Calculated properties

Compound  Symmetry  measured  Method  Remark  Result
Ba2Pt2Zn  I4/mmm  -  DFT (r2SCAN)  -  D_calc 7.61 g/cm^3; atomisation energy per atom 3.98 eV/atom; density of states at the Fermi level 0.253 per eV per atom
Mn2P4Sr3  C2/m  -  DFT (r2SCAN)  -  average volume per atom 24 Å^3/atom
AsBeGaTe  R3m  -  hybrid DFT (HSE06)  -  calculated direct gap Eg^dir 1.73 eV
SrCaCu  Pnma  -  DFT (PBE)  -  formation energy 0.0 eV/atom
BiGd3O3  C2/m  -  DFT (r2SCAN)  -  formation energy -3.0 eV/atom
As2EuNi2  I4/mmm  -  DFT (r2SCAN)  -  G 43 GPa; E 111 GPa
cesium manganese tribromide  P63/mmc  -  DFT (PBE)  -  formation energy -1.3 eV/atom
Li2MnN2  P-4m2  -  DFT (r2SCAN)  the magnetic order is undecided  maximum local magnetic moment 2.19 Bohr magnetons; magnetization 0.00 T; abs((N_↑ − N_↓)/(N_↑ + N_↓)) at EF 0.0 %; energy gain of the FM state over the most stable alternative spin configuration -3 meV per magnetic atom
CrF4Na  P21/c  -  r2SCAN+U  -  maximum local magnetic moment 2.35 Bohr magnetons; magnetization 0.00 T; energy gain of the FM state over the most stable alternative spin configuration -3 meV per magnetic atom
BaO6PoRa2  C2/m  -  DFT (r2SCAN)  -  average volume per atom 19 Å^3/atom
Ba2CaO6Te  Fm-3m  density = 6.04 g/cm³ (perovskite-type, X-ray density)  DFT (r2SCAN)  -  D_calc 6.01 g/cm^3; energy above the convex hull of competing phases -93 meV/atom; atomisation energy per atom 5.18 eV/atom
CsNaNi2F6  Amm2  -  r2SCAN+rVV10  -  total magnetic moment per atom 0.0 μB/atom
AlBaLiSb2  P2/m  -  DFT (PBE)  -  D_calc 4.53 g/cm^3; atomisation energy per atom 3.14 eV/atom
Li2O  Fm-3m  volume = 8.23 Å³/atom (diffraction)  DFT (r2SCAN)  -  average volume per atom 8 Å^3/atom
FeLiO6Te2  P3  -  r2SCAN+U  -  D_calc 4.88 g/cm^3
CuBeI3  C2221  -  r2SCAN+rVV10  -  G 14 GPa; E 36 GPa
F5Ni2  P-1  -  r2SCAN+U  -  average volume per atom 14 Å^3/atom
cesium lead tribromide  P-1  -  r2SCAN+rVV10  -  total magnetic moment per atom 0.0 μB/atom
lead metagermanate  R-3  PbGeO3 (P2/c): volume = 15.95 Å³/atom (diffraction)  DFT (r2SCAN)  -  average volume per atom 16 Å^3/atom
Ti3Fe3GeAs2  P-62m  -  DFT (r2SCAN)  -  maximum local magnetic moment 2.28 Bohr magnetons; magnetization 0.00 T; abs((N_↑ − N_↓)/(N_↑ + N_↓)) at EF 0.0 %; energy gain of the FM state over the most stable alternative spin configuration -105 meV per magnetic atom
TiTaN2  P63/mmc  -  DFT (PBE)  -  average volume per atom 10 Å^3/atom
CsF6Rb2  P-3m1  -  PBE0  -  calculated bandgap 4.9 eV
CaSe2  Pnnm  -  DFT (PBE)  -  D_calc 3.69 g/cm^3; energy above the convex hull of competing phases 122 meV/atom; atomisation energy per atom 3.62 eV/atom
As2Sc3  P4/mbm  -  DFT (r2SCAN)  the magnetic order is undecided  maximum local magnetic moment 0.19 Bohr magnetons; magnetization 0.10 T; abs((N_↑ − N_↓)/(N_↑ + N_↓)) at EF 58 %; energy gain of the FM state over the most stable alternative spin configuration 1 meV per magnetic atom